Simulation summary

[TASK] tetragonal CoCu5 in P4/mmm, uniaxially strained by +2.25% along [001]: total magnetic moment per atom = 0.3 μB/atom
[DFT (PBEsol)] MnFe2Si in Fm-3m, -0.8% biaxial strain in the (110) plane: total magnetic moment per atom = 0.8 μB/atom; vs lab value: unstrained MnFe2Si (Fm-3m): saturation moment per atom 0.4625 μB (2 K, spontaneous magnetization)
[OFR2] MnCo2Ge in Fm-3m, +1.6% uniaxial strain along [111]: total magnetic moment per atom = 1.3 μB/atom; vs lab value: unstrained MnCo2Ge (Fm-3m): saturation moment per atom 1.27 μB (low temperature compared to Tc, SQUID magnetometry)
[DFT (PBEsol)] tetragonal CoPt in P4/nmm: total magnetic moment per atom = 1.0 μB/atom; vs lab value: CoPt (L1_0, P4/mmm): saturation moment per atom 0.95 μB (sample only partially ordered, neutron diffraction)
[HSE06 hybrid DFT] hexagonal HoCo3B2 in P6/mmm, uniaxially strained by +1.5% along [11-20]: total magnetic moment per atom = 0.9 μB/atom; vs lab value: unstrained HoCo3B2 (P6/mmm): saturation moment per atom 1.627 μB (magnetization at 4.2 K up to 7 T)
[DFT (PBEsol)] NaFeO3 in R-3c, on the lattice of NaRuO3: total magnetic moment per atom = 0.0 μB/atom
[DFT (PBEsol)] Heusler MnPd2In, at p = 5 GPa: total magnetic moment per atom = 1.0 μB/atom
[LDA (VWN)] PtMn in P4/mmm, +2.25% biaxial strain in the (110) plane: total magnetic moment per atom = 0.0 μB/atom
[rSCAN] hexagonal Ru2Ag in P-6m2: total magnetic moment per atom = 0.2 μB/atom
[optB88-vdW] tetragonal BaMn2Bi2 in I4/mmm, at p = 2 GPa: total magnetic moment per atom = 0.0 μB/atom
[DFT (PBEsol)] tetragonal ordered Sc2Hf0.5Ti0.5In3 in I4/mmm, (001) in-plane biaxial strain of +2.25% (remark: doubtful: two programs disagree under PBEsol): total magnetic moment per atom = 0.1 μB/atom
[r2SCAN meta-GGA] cubic HfFeIrZn in F-43m, same cell size and shape as TiFeIrZn (remark: doubtful: the run may have ended in a false, metastable or unconverged electronic or spin state): total magnetic moment per atom = 0.2 μB/atom
[HSE06 hybrid DFT] hexagonal MgCoMn3O8 in P6_3mc (remark: not the ground state): total magnetic moment per atom = 0.9 μB/atom
[r2SCAN meta-GGA] FePt in Amm2: total magnetic moment per atom = 1.7 μB/atom; vs lab value: FePt (L1_0, P4/mmm): saturation moment per atom 1.7 μB (approximate value, magnetometry)
[PBEsol+SOC] tetragonal MgMnNi2C in P4/mmm (remark: not the ground state): total magnetic moment per atom = 0.3 μB/atom
[LAK] Fe2SnSi3 in I4mm: total magnetic moment per atom = 0.4 μB/atom
[r2SCAN+rVV10] rhombohedral RuAlCl6 in R-3m, [0001] axis strained by +2%, remaining dimensions unchanged (remark: not the ground state): total magnetic moment per atom = 0.0 μB/atom
[r2SCAN meta-GGA] rhombohedral CrSbF6 in R-3, shear strain of +1.5% between the [1-100] and [0001] directions (remark: doubtful: it relaxed to a cell whose proportions differ from the given one's by over 8%): total magnetic moment per atom = 0.4 μB/atom
[HSEsol] Sr2IrRuFe2Sn4 in C222: total magnetic moment per atom = 0.6 μB/atom
[r2SCAN+rVV10] Co7Au in Fm-3m: total magnetic moment per atom = 1.6 μB/atom
[DFT (PBEsol)] orthorhombic CoPdAgIn in Pmmm (remark: doubtful: it relaxed to a cell whose proportions differ from the given one's by over 8%): total magnetic moment per atom = 0.3 μB/atom
[DFT (PBEsol)] Cr6AlSi in P4/mmm (remark: doubtful): total magnetic moment per atom = 0.5 μB/atom
[r2SCAN+D3(BJ)] triclinic CuC2N2Se2 in P-1: total magnetic moment per atom = 0.1 μB/atom
[BEEF-vdW] tetragonal Co8Al3C in P422, same cell size and shape as W8Al3C: total magnetic moment per atom = 1.0 μB/atom
[rVV10] FeAs2O in Pmc21, -1.2% uniaxial strain along [100]: total magnetic moment per atom = 0.0 μB/atom
[OFR2] tetragonal iron palladium in I4_1/amd, (001) in-plane biaxial strain of +1%: total magnetic moment per atom = 1.7 μB/atom; vs lab value: unstrained FePd (disordered fcc, Fm-3m): saturation moment per atom 1.5 μB (298 K, atomically disordered)
[r2SCAN meta-GGA] Co4Al3Ge in P4/mmm, -1% biaxial strain in the (001) plane: total magnetic moment per atom = 0.2 μB/atom
[DFT (PBEsol)] tetragonal FeCo2Ge in P4/mmm: total magnetic moment per atom = 1.3 μB/atom; vs lab value: FeCo2Ge (Fm-3m): saturation moment per atom 1.498 μB (polycrystal, saturation magnetization)
[r2SCAN meta-GGA] trigonal BaIrPdO6 in P312, (0001) in-plane biaxial strain of -0.8%: total magnetic moment per atom = 0.3 μB/atom
[HSEsol] triclinic copper(II) metavanadate in P-1, uniaxially strained by +1% along [001]: total magnetic moment per atom = 0.1 μB/atom
[DFT (PBEsol)] orthorhombic ordered Co2Ga0.5Al0.5Sn in Pmmm: total magnetic moment per atom = 0.3 μB/atom
[SCAN] 1T-vanadium(IV) selenide, (0001) in-plane biaxial strain of -0.8%: total magnetic moment per atom = 0.4 μB/atom